DFT results

| Crystal | Space group | Method | Bulk modulus B [GPa] | experimental value |
|---|---|---|---|---|
| neodymium scandium bromide (NdScBr3) | C2/m, #12 | r2SCAN+rVV10 | 22 | - |
| scandium hafnium nitride (Sc3HfN4) | Cmmm, #65 | r2SCAN | 230 | - |
| intermetallic Ti3Ni13 | P4/mmm, #123 | PBEsol | 218 | - |
| SnGe4Te4Se | R3m, #160 | r2SCAN+rVV10 | 38 | - |
| MoIn4 | Im-3m | r2SCAN+rVV10 | 81 | - |
| KSb2Se4 | P-1, #2 | r2SCAN+rVV10 | 21 | - |
| monoclinic CuMnO2 | - | r2SCAN | 129 | bulk modulus 116 GPa (monoclinic distorted delafossite, powder, synchrotron XRD in diamond anvil cell) |
| iron germanide (FeGe3) | P-1, #2 | r2SCAN | 79 | - |
| intermetallic Mg3MnRh4 | Pmmm, #47 | r2SCAN | 139 | - |
| Th2AsON | P3m1, #156 | r2SCAN | 135 | - |
| zirconium beryllium nitride (Zr3BeN) | Cmcm, #63 | r2SCAN | 140 | - |
| InCrTeO6 | P321, #150 | r2SCAN | 182 | - |
| intermetallic LaAg8Al4 | I4/mmm, #139 | r2SCAN | 97 | - |
| intermetallic LuPdGa2 | Cmcm, #63 | r2SCAN | 114 | - |
| aluminum selenide (Al5Se8) | F-43m, #216 | r2SCAN+rVV10 | 61 | - |
| calcium gallium tin oxide (Ca3Ga3Sn2O12) | Ia-3d, #230 | r2SCAN | 129 | - |
| Cu2HgSnTeSe3 | Cm | r2SCAN+rVV10 | 60 | - |
| CaWO4 | I41/a | r2SCAN+rVV10 | 90 | bulk modulus 80.54 GPa (tetragonal, 293 K, Hill average of measured adiabatic single-crystal elastic constants) |
| Y6Se2S3 | R-3m, #166 | r2SCAN+rVV10 | 83 | - |
| defect chalcopyrite CdGa2S4 | I-4 | r2SCAN | 44 | - |
| Zr3TaC2N2 | R-3m, #166 | r2SCAN | 271 | - |
| CsAsTe2 | P21/c, #14 | r2SCAN+rVV10 | 17 | - |
| titanium tin oxide (Ti2Sn3O10) | Cmmm, #65 | r2SCAN | 218 | - |
| scandium niobium oxide (ScNb2O6) | P42/mnm, #136 | r2SCAN | 213 | - |